1. face-centered cubic cobalt: GGA-PBE c<sub>12</sub> 171.6 GPa, c<sub>44</sub> 143.5 GPa, largest local spin magnetic moment μ<sub>spin</sub> 1.625 μB, ν<sub>H</sub> 0.295, speed of sound (longitudinal, polycrystalline) 6.168 km/s, polycrystalline transverse sound velocity 3.326 km/s [lab value: C12 = 160 GPa (298 K), C44 = 92 GPa (298 K), Poisson's ratio = 0.337 (β (fcc), 298 K); Co (P63/mmc): transverse speed of sound = 3.04 km/s (polycrystal); Co (cubic close-packed (fcc), nanocrystalline, Fm-3m): ordered moment = 1.8 μB (film, 21.6 nm, for Co, 300 K, SQUID magnetometry); Co (hcp, P63/mmc): longitudinal speed of sound = 5730 m/s (293 K)]
2. Ni (space group Fm-3m): r2SCAN meta-GGA c<sub>12</sub> 171.6 GPa, c<sub>44</sub> 147.4 GPa, largest local spin magnetic moment μ<sub>spin</sub> 0.821 μB [lab value: C12 = 143.2 GPa (single crystal, 303 K, rectangular parallelepiped resonance), C44 = 124.2 GPa (fcc), ordered moment = 0.6 μB (for Ni, reduced to saturation at 0 K)]